PBE gives wurtzite HgS (-3.6% strain applied along the [11-20] axis) a calculated VBM–CBM gap of 0.00 eV. In experiments on unstrained HgS (cinnabar (alpha), P3121), the band gap is 2.1 eV (direct).
PBE+D3(BJ) predicts that BiAlSe2Te (R3m, no. 160) has an E_form of -0.42 eV atom⁻¹.
PW91 gives Cd2TeSe (P-4m2, no. 115) (-3% isotropic strain within the (001) plane) a total energy per atom referenced to zero strain of 7.923 meV per atom and an average in-plane stress (tensile positive) of -1.330 GPa.
MACE-MPA-0 (machine-learned potential) predicts that Zr2CN (C2/m, no. 12) (-0.8% strain applied along the [010] axis) has a total energy per atom referenced to zero strain of 1.011 meV per atom and a σ (uniaxial, tension positive) of -3.175 GPa.
PET-MAD-S 1.6 (machine-learned potential) predicts that Cd6S5Se (P3m1, no. 156) (remark: without LO-TO splitting) has a highest-frequency Γ mode without LO–TO splitting of 299 cm^-1.
GFN1-xTB (tight binding) gives a 2D slab of C (under an in-plane biaxial strain of +2.4%) a total energy per atom referenced to zero strain of 42.27 meV per atom and an average in-plane stress σ2D (+ tensile, − compressive) of 10.19 N/m.
r2SCAN predicts that SrSnO3 (Imma) has an atomic volume of 13.3 A^3/atom. Measurements on SrSnO3 (Pnma) find a volume of 13.13 Å³/atom (diffraction).
r²SCAN+rVV10 gives Pb3HfTi2O9 (Cmmm) (at 4 GPa) (remark: doubtful) an electron effective mass of 0.76 m_0.
PET-OMat-S (machine-learned potential) predicts that Ta3W3N4 (P4mm, no. 99) has an atomic volume of 11.9 A^3/atom.
PET-OMat-S (machine-learned potential) predicts that V4CN3 (Pm-3m, no. 221) (-1.2% strain applied along the [001] axis) has an atomic volume of 8.8 A^3/atom.
r²SCAN+rVV10+SOC gives InTe (P63/mmc, no. 194) a hole conductivity effective mass (directional harmonic mean) of 0.165 m_0, a modulus of rigidity (Hill average) of 13.10 GPa, a VRH-averaged elastic modulus E of 32.93 GPa, a single-crystal elastic constant C11 of 55.57 GPa and a single-crystal elastic constant C12 of 17.67 GPa. Experiment gives InTe (tetragonal, I4/mcm) a hole mass of 0.26 m_e.
PBE predicts that PbGe3Se3Te (P4/mmm, no. 123) (remark: doubtful: it includes the strain energy of another functional's geometry) has an E_form of -0.15 eV atom⁻¹.
PBEsol gives Ag2S (Cmcm, no. 63) (+2.4% isotropic strain within the (100) plane) (remark: doubtful) a static dielectric constant ε0 of 12.4. When unstrained Ag2S (P21/c) is measured, the static permittivity is 10 (300 K).
PBE predicts that Cd3ZnSn2O8 (Pm, no. 6) (remark: doubtful: it includes the strain energy of another functional's geometry) has an E_form of -1.24 eV atom⁻¹.
MACE-MPA-0+D3(BJ) (machine-learned potential) predicts that SnCO4 (I-4, no. 82) has a single-crystal elastic constant C44 of 11.88 GPa, a polycrystalline Poisson's ratio ν (Hill average) of 0.341, a longitudinal sound velocity vl (polycrystalline) of 3.573 km/s, a shear sound speed (polycrystalline) of 1.755 km/s and an elastic Debye temperature θD of 250.7 K.
PET-OMAD-S (machine-learned potential) predicts that Ta2Nb2AsBi3 (C2, no. 5) has a bulk modulus B0 of 131 GPa.